Computed values

Calculations on beta-gallium oxyhydroxide with DFT (r2SCAN) (remark: without LO-TO splitting) yield an ω_max(Γ) of 2801 cm-1.
With r2SCAN+rVV10, we obtain for BiAsSe3 [#160] (remark: without LO-TO splitting) an ω_max(Γ) of 220 cm-1.
Calculations on K2MoO4 [Pnma] with DFT (r2SCAN) (remark: without LO-TO splitting) yield an ω_max(Γ) of 919 cm-1.
With DFT (PBEsol), we obtain for TlAgTe [#62] (remark: without LO-TO splitting) an ω_max(Γ) of 142 cm-1.
With DFT (r2SCAN), we obtain for NiThS2 [#156] (remark: without LO-TO splitting) an ω_max(Γ) of 328 cm-1.
Calculations on BaZrGe3O9 [#188] with DFT (r2SCAN) (remark: without LO-TO splitting) yield an ω_max(Γ) of 922 cm-1. In the lab, it shows a highest zone-centre phonon of 908 cm⁻¹ (powder, Raman).
Calculations on strontium chlorofluoride [#189] with DFT (r2SCAN) (remark: without LO-TO splitting) yield an ω_max(Γ) of 267 cm-1.
With r2SCAN+rVV10, we obtain for AgSb2Se3Cl [#11] (remark: without LO-TO splitting) an ω_max(Γ) of 233 cm-1.
Calculations on baddeleyite (zirconium dioxide) with r2SCAN+rVV10 (remark: without LO-TO splitting) yield an ω_max(Γ) of 749 cm-1. Measurements on it find a highest zone-centre phonon of 753 cm⁻¹ (monoclinic, powder, Raman spectroscopy).
Calculations on Ag3BrCl2 [#164] with DFT (r2SCAN) (remark: without LO-TO splitting) yield an ω_max(Γ) of 187 cm-1.
With hybrid DFT (HSE06), we obtain for NaO2H [#8] (remark: without LO-TO splitting) an ω_max(Γ) of 2785 cm-1.
With r2SCAN+rVV10, we obtain for Ba2MgCl6 [#189] (remark: without LO-TO splitting) an ω_max(Γ) of 260 cm-1.